Q: What does r2SCAN give for Sc5FeTe6 in P-31m, #162?
A: The enthalpy of formation is -1.14 eV/atom.

Task: estimate the MS2 result for HfNbAsP in P63mc, #186.
Answer: DOS within ~0.2 eV of EF 0.423 states/eV per atom

Task: estimate the r2SCAN result for NiAu2Zn3 in P4/mmm.
Answer: resistivity ρ at 300 K 9.1 μΩ-cm

Q: What does r2SCAN give for BaHfSe3 in P-1, #2 (remark: without LO-TO splitting)?
A: The highest Γ-point phonon frequency is 229 cm-1.

Task: estimate the RPA@r2SCAN result for Li4NBr in R-3m, #166.
Answer: enthalpy of formation -0.93 eV/atom

Task: estimate the PET-OMat-S (machine-learned potential) result for Na2MnSnI6 in R3, #146 (remark: without LO-TO splitting).
Answer: highest Γ-point phonon frequency 136 cm-1

Task: estimate the r2SCAN result for HgZnSSe in R3m, #160 ((0001) plane strained biaxially by -1%).
Answer: energy difference ΔE with respect to the unstrained lattice 1.505 meV per atom and average in-plane stress (σxx + σyy)/2 (tensile > 0) -0.999 GPa

Task: estimate the PET-OMat-S (machine-learned potential) result for NbNiGe in P-62m, #189.
Answer: enthalpy of formation -0.43 eV/atom

Q: What does LDA (VWN) give for NbAl2Mn3 in P4/mmm (on the lattice of HfAl2Mn3) (remark: doubtful: the result may owe much to the strain of another method's geometry)?
A: The total magnetic moment per atom is 0.74 Bohr magnetons per atom.

Task: estimate the r2SCAN+D4 result for CuTlSSe in I212121.
Answer: enthalpy of formation -0.33 eV/atom

Q: What does vdW-DF3-opt2 give for CaAl2S4 in R-3m (+3% shear strain between [1-100] and [0001]) (remark: without LO-TO splitting)?
A: The highest Γ-point phonon frequency is 575 cm-1.

Task: estimate the LDA result for Ag2GeTe2S in Cmc21, #36.
Answer: lowest optical phonon frequency at Γ (imaginary shown as negative) 27.25 cm-1

Q: What does PBEsol give for HfTa3Rh4 in Cm, #8 ((001) plane strained biaxially by -0.8%) (remark: without LO-TO splitting)?
A: The highest Γ-point phonon frequency is 216 cm-1.

Q: What does SCAN+rVV10 give for CdPbSeTe in P3m1, #156?
A: The enthalpy of formation is -0.36 eV/atom.

Q: What does r2SCAN+D3(BJ) give for Hg2Br3I in Cm, #8 (at 1 GPa) (remark: without LO-TO splitting)?
A: The highest Γ-point phonon frequency is 229 cm-1.

Task: estimate the r2SCAN+D3(BJ) result for AlPS4 in P222 (remark: doubtful: two programs disagree under rev-vdW-DF2).
Answer: unit cell dimension c 9.510 Å
As measured, it has a = 5.61, b = 5.67, c = 9.05 Å (diffraction, on the paper's own axes).

Q: What does OFR2 give for Rb2ZnGeTe4 in I-42m, #121?
A: The CBM effective mass is 0.35 m_0.

Q: What does PBEsol give for SrZnSeO5 in C2/c, #15 (same cell size and shape as SrZnTeO5)?
A: The lowest optical phonon frequency at Γ (imaginary shown as negative) is -172.7 cm-1.

Q: What does PBEsol give for LaPd3Si in P4mm (remark: without LO-TO splitting)?
A: The highest Γ-point phonon frequency is 381 cm-1.

Task: estimate the PBEsol result for TaAgCu4 in F-43m, #216.
Answer: volume 13.0 A^3/atom

Task: estimate the r2SCAN result for RbLaO2 in R3m (on the lattice of CsLaO2).
Answer: theoretical smallest direct gap 3.815 eV

Q: What does r2SCAN give for BaRhAsO6 in P312, #149 (same cell size and shape as BaRhSbO6)?
A: The total magnetic moment per atom is 0.22 Bohr magnetons per atom.

Task: estimate the PET-OMAD-S (machine-learned potential) result for Ca3Y2LuRh6 in Cmmm, #65.
Answer: volume 19.1 A^3/atom

Task: estimate the r2SCAN result for CaCuF6 in R-3, #148 ((0001) in-plane biaxial strain of +1.6%, no out-of-plane cell relaxation).
Answer: lowest optical phonon frequency at Γ (imaginary shown as negative) -379.8 cm-1